{"compound": "AgRbO", "space_group": "I4/mmm", "system": "cobalt substitutional on silver (CoAg), sublattice concentration 1/12", "method": "PBE0", "remark": "doubtful", "calculated largest energy gap near the Fermi level [eV]": 2.893, "total spin magnetic moment of the cell [Bohr magnetons]": 2}
{"compound": "MnLiAs", "space_group": "P4/nmm", "system": "neutral arsenic on the manganese site (AsMn), 24-atom supercell", "method": "DFT (PBEsol)", "density of states N(E) averaged over approximately EF ± 0.4 eV [states/eV per atom]": 0.307, "spin polarisation in the vicinity of the Fermi level [%]": -26.67, "total spin magnetic moment of the cell [Bohr magnetons]": 4.168, "largest local magnetic moment (spin contribution) [Bohr magnetons]": 3.419}
{"compound": "NaO3", "space_group": "I4/mcm", "method": "DFT (PBE)", "V/N [A^3/atom]": 12.8, "experimental value": "NaO3 (Imm2): volume 13.33 Å³/atom (diffraction)"}
{"compound": "CaF2-type CoSi2", "system": "palladium substitutional on cobalt (PdCo), sublattice concentration 1/8", "method": "DFT (PBE)", "density of states N(E) averaged over approximately EF ± 0.4 eV [states/eV per atom]": 0.306}
{"compound": "Al5GaN6", "space_group": "Cm", "system": "carbon substitutional on nitrogen (CN) (site 2 of 6), sublattice concentration 1/18", "method": "DFT (PBE)", "ΔE_sub [eV]": 4.35}
{"compound": "(100)-oriented ordered Ta0.5Nb0.5P surface", "space_group": "Imm2", "system": "thickness t = 8.3 Å", "method": "HSE03", "calculated bandgap energy [eV]": 0.00}
{"compound": "ordered Cd0.75Zn0.25Se", "space_group": "Pmm2", "method": "PET-OMat-S+D3(BJ) (machine-learned potential)", "K0 [GPa]": 52}
{"compound": "YLu3Ni4Sb4", "space_group": "P-43m", "method": "DFT (PBEsol)", "transverse sound velocity vt of the polycrystalline aggregate [km s⁻¹]": 2.678, "Debye temperature from elastic constants [K]": 326.4}